Calculated properties

## vanadium niobium nitride (VNb2N3) [#187], at the lattice parameters of VW2N3
PBE results
density of states within about 0.2 eV of the Fermi level: 0.133 states/eV per atom

## ordered Sn0.5Ge0.5Se, sheet, uniaxial strain of +2% parallel to the shortest primitive vector, no Poisson relaxation
PBE results
lowest optical phonon at the zone centre (negative if imaginary): 59.01 cm⁻¹

## WAl intermetallic [#187]
AM05 results
density of states within about 0.2 eV of the Fermi level: 0.599 states/eV per atom
mean Fermi velocity: 6.438 10⁵ m/s

## Hf2TiS6 [P-3m1]
PET-OMAD-S (machine-learned potential) results
remark: doubtful: it includes the strain energy of another functional's geometry
formation energy: -1.51 eV/atom

## In2GaN2As [#156]
PBEsol results
formation energy: 0.01 eV/atom

## Cr2CN [P-6m2], -1.2% biaxial strain in the (10-10) plane
PBEsol results
volume: 7.8 Å³/atom

## antiperovskite Ca3SnO
SevenNet-l3i5 (machine-learned potential) results
volume: 22.8 Å³/atom
lab value: volume 22.59 Å³/atom (diffraction)

## Fe3PtPd4 intermetallic [#123]
PBEsol results
density: 11.96 g/cm³
mean distance to the nearest neighbour: 2.664 Å
lattice constant a: 5.361 Å
lattice constant c: 3.806 Å
mean distance from the Pd site to its 12 nearest neighbours: 2.684 Å

## Sr2HfGeO6 [#225], at the lattice parameters of Sr2HfSnO6
r²SCAN results
electron effective mass: 0.36 m_e

## NbNiAl2 intermetallic [#119]
PBE results
volume: 14.8 Å³/atom

## indium antimonide (In3Sb) [#25], (100) biaxial strain, ε = -1.2%
r²SCAN results
volume: 27.3 Å³/atom

## lithium chromium manganese oxide (LiCr4Mn3O12) [#204]
r²SCAN results
largest spin moment on one atom: 3.820 μB